cubic NbMnCoAl (space group #216), under biaxial strain of -1.5% in the (001) plane, other dimensions fixed
functional: PBEsol
remark: without LO-TO splitting
maximum zone-center phonon frequency (no LO-TO splitting): 359 cm⁻¹

cubic PtNiSi (space group #216)
functional: PBEsol
remark: without LO-TO splitting
maximum zone-center phonon frequency (no LO-TO splitting): 280 cm⁻¹

cubic TiPtAl$_{2}$ (space group #225)
functional: EAM (force field)
remark: without LO-TO splitting
maximum zone-center phonon frequency (no LO-TO splitting): 245 cm⁻¹

rhombohedral ordered Cd$_{0.5}$Zn$_{0.5}$Se (space group #160), biaxially strained by +2% in the (0001) plane
functional: Stillinger-Weber (force field)
remark: without LO-TO splitting
maximum zone-center phonon frequency (no LO-TO splitting): 310 cm⁻¹

cubic TaFeSb (space group #216), with the lattice vectors of VFeSb
functional: PBE
remark: without LO-TO splitting
maximum zone-center phonon frequency (no LO-TO splitting): 311 cm⁻¹

trigonal ordered Mg$_{0.5}$Zn$_{0.5}$Se (space group #156)
functional: PET-OMat-S+D3(BJ) (machine-learned potential)
remark: without LO-TO splitting
maximum zone-center phonon frequency (no LO-TO splitting): 297 cm⁻¹

trigonal SrGaGeH (space group #156)
functional: r²SCAN
remark: without LO-TO splitting
maximum zone-center phonon frequency (no LO-TO splitting): 1189 cm⁻¹

orthorhombic ordered In$_{0.5}$Al$_{0.25}$Ga$_{0.25}$Sb$_{0.5}$As$_{0.5}$ (space group #42)
functional: MACE-MPA-0 (machine-learned potential)
remark: without LO-TO splitting
maximum zone-center phonon frequency (no LO-TO splitting): 295 cm⁻¹

orthorhombic TiSi (titanium monosilicide) (space group #65), biaxially strained by +3% in the (001) plane
functional: LDA
remark: without LO-TO splitting
maximum zone-center phonon frequency (no LO-TO splitting): 363 cm⁻¹

tetragonal Fe$_{3}$PtCo$_{4}$ (space group #123)
functional: MACE-MPA-0 (machine-learned potential)
remark: without LO-TO splitting
maximum zone-center phonon frequency (no LO-TO splitting): 259 cm⁻¹

hexagonal CoSe (cobalt(II) selenide) (space group #194)
functional: PBEsol
remark: without LO-TO splitting
maximum zone-center phonon frequency (no LO-TO splitting): 252 cm⁻¹

tetragonal TaGe$_{2}$ (tantalum digermanide) (space group #139)
functional: SevenNet-l3i5 (machine-learned potential)
remark: without LO-TO splitting
maximum zone-center phonon frequency (no LO-TO splitting): 212 cm⁻¹

ZrSiC2 (space group R3m), +3% biaxial strain in the (0001) plane
functional: PET-OMat-S (machine-learned potential)
remark: without LO-TO splitting
maximum zone-center phonon frequency (no LO-TO splitting): 728 cm⁻¹

cubic TiCo (space group #221), biaxially strained by -3% in the (001) plane
functional: PET-OMat-S (machine-learned potential)
remark: not the ground state; without LO-TO splitting
maximum zone-center phonon frequency (no LO-TO splitting): 226 cm⁻¹

tetragonal SrAl$_{2}$ZrO$_{6}$ (space group #123)
functional: rigid-ion Morse (force field)
remark: without LO-TO splitting
maximum zone-center phonon frequency (no LO-TO splitting): 885 cm⁻¹

hexagonal chromium disilicide
functional: r²SCAN
remark: without LO-TO splitting
maximum zone-center phonon frequency (no LO-TO splitting): 491 cm⁻¹
measured: highest zone-centre phonon = 456 cm⁻¹ (single crystal, 295 K, circularly polarised Raman)